Computed values

When triclinic C16H4I4N4 (space group #2) is calculated with rVV10, the bulk modulus is 20 GPa.

We ran HSE06 on VTaSiC3 (space group P3m1) (-1% uniaxial strain along [1-100]) and found that its density of states within about 0.2 eV of the Fermi level is 0.320 states/eV per atom.

We ran BEEF-vdW on tetragonal C1 Fe2 (space group #140) and found that its net moment is 1.3 μB per atom. As measured, C1 Fe2 (ε) has a saturation moment per atom of 1.15 μB.

We ran vdW-DF-cx on rhombohedral Ag1 F7 In2 (space group #166) and found that its energy of formation is -2.2 eV per atom.

We ran HSE06 on cubic Be1 Hg3 S4 (space group #215) and found that its density is 6.821 g/cm³, its mean distance to the nearest neighbour is 2.300 Å, its lattice constant a is 5.645 Å and its mean distance from the Hg site to its 4 nearest neighbours is 2.560 Å.

When Fe3Ni (space group Immm) (at 8 GPa) is calculated with PBEsol, the longest distance from Fe to its first shell of neighbours is 2.856 Å and the change in volume is -3.805 %.

We ran PBEsol on rhombohedral ordered In0.75Al0.25P (space group #166) (remark: doubtful) and found that its density of states within about 0.2 eV of the Fermi level is 0.470 states/eV per atom.

We ran LDA on CO2 (space group P42/mnm) (at 4 GPa) and found that its lowest optical phonon at the zone centre (negative if imaginary) is 153.9 cm⁻¹.

We ran HSE06 on monoclinic Ag2 Ga2 La3 Ni1 Sn1 (space group #8) and found that its density of states within about 0.4 eV of the Fermi level is 0.520 states/eV per atom.

When monoclinic C28H22O2S4 (space group #14) (at 2 GPa) is calculated with RS-DDH, the calculated smallest direct gap is 2.058 eV.

When HfZrCu2Ga2 (space group P-6m2) (+1% uniaxial strain along [0001]) is calculated with PBEsol, the volume is 16 Å³ per atom.

We ran BEEF-vdW on rhombohedral Ga3 In2 P4 Sb1 (space group #160) (-1.5% uniaxial strain along [11-20]) and found that its energy relative to the unstrained cell is 1.348 meV/atom and its uniaxial stress, positive in tension is -1.248 GPa.

We ran r2SCAN on orthorhombic ordered Hf0.75Zr0.25Se2 (space group #47) and found that its density of states within about 0.4 eV of the Fermi level is 0.286 states/eV per atom.

When tetragonal Au1 Os2 Y3 (space group #123) is calculated with PET-OMat-S (machine-learned potential) (remark: without LO-TO splitting), the top optical phonon is 205 cm⁻¹.

When BaLa2O4 (space group Fd-3m) is calculated with HSE06, the calculated band gap is 4.9 eV.

We ran rigid-ion Morse (force field) on hexagonal Ba1 Fe4 O7 (space group #176) (remark: not the ground state) and found that its volume is 13 Å³ per atom. In experiments on it, the volume is 13.27 Å³/atom (diffraction).